DFT results

- CrFe2GaGe2 (space group Cmmm): r2SCAN meta-GGA energy of formation 0.00 eV per atom
- K2Ta3Se9 (space group Cm), without spin polarization: r2SCAN meta-GGA energy of formation -0.90 eV per atom
- RuRh3Pd6 (space group P3m1): DFT (PBE) energy of formation 0.03 eV per atom
- Tl2PdCl4F2 (space group I4/mmm): r2SCAN+rVV10 energy of formation -1.23 eV per atom
- Heusler Co2HfSn (space group Fm-3m): r2SCAN meta-GGA energy of formation -0.39 eV per atom
- Y5Si3 (space group P63/mcm): DFT (PBE) energy of formation -0.73 eV per atom
- NaBO2 (space group Pa-3): DFT (PBE) energy of formation -2.07 eV per atom [observed: NaBO2 (R-3c): formation enthalpy = -977 kJ/mol (298 K)]
- La2Ni14Si3 (space group R-3m): r2SCAN meta-GGA energy of formation -0.42 eV per atom
- BaSrOTe (space group P4/nmm): r2SCAN+rVV10 energy of formation -2.53 eV per atom
- CsMgFeTe3 (space group Cmcm): r2SCAN meta-GGA energy of formation -0.76 eV per atom
- YPt2Sn (space group P63/mmc): r2SCAN+rVV10 energy of formation -1.08 eV per atom
- CsHoS2 (space group R-3m): r2SCAN meta-GGA energy of formation -2.14 eV per atom
- MnOs2O6 (space group C2/m): r2SCAN+U energy of formation -1.41 eV per atom
- Li2CaCoO4 (space group I-42m): r2SCAN meta-GGA energy of formation -2.02 eV per atom
- BaHgIn (space group Imm2): r2SCAN meta-GGA energy of formation -0.63 eV per atom
- CsPb6 (space group Fm-3): r2SCAN meta-GGA energy of formation -0.11 eV per atom
- PbSiF6 (space group R-3m): DFT (PBE) energy of formation -2.87 eV per atom
- Sr5TeS4 (space group R-3m): r2SCAN meta-GGA energy of formation -2.35 eV per atom
- TbSI (space group Cmcm): DFT (PBE) energy of formation -1.83 eV per atom
- NaZrAsSe (space group R3m): HSE06 hybrid DFT energy of formation -1.23 eV per atom
- ZrH2Si2O5 (space group C2): r2SCAN+rVV10 energy of formation -2.34 eV per atom
- V5O8 (space group C2/m): r2SCAN+U energy of formation -2.45 eV per atom
- Ba5Te3I4 (space group C2/m): r2SCAN meta-GGA energy of formation -2.02 eV per atom
- MgPt (space group P213): DFT (PBE) energy of formation -0.70 eV per atom [observed: formation enthalpy = -157 kJ/mol (give or take 0.022, at 298 K, by solution calorimetry)]
- TaNCl2 (space group Imm2): DFT (PBE) energy of formation -0.83 eV per atom
- Cs2SrCoO4 (space group P21/m): r2SCAN+U energy of formation -1.80 eV per atom
- Cu3Co3O8 (space group R-3m): r2SCAN+U energy of formation -1.01 eV per atom
- Hg4Se3S (space group Pm): optB86b-vdW energy of formation -0.12 eV per atom
- Sc2NiAl4Si3 (space group P-3m1): r2SCAN meta-GGA energy of formation -0.44 eV per atom
- CaLaMnH6 (space group F-43m): DFT (PBE) energy of formation -0.52 eV per atom
- ZnCN2 (space group I-4m2): r2SCAN+D4 energy of formation -0.17 eV per atom
- TlRe3Te4Cl2 (space group P-1): r2SCAN+rVV10 energy of formation -0.50 eV per atom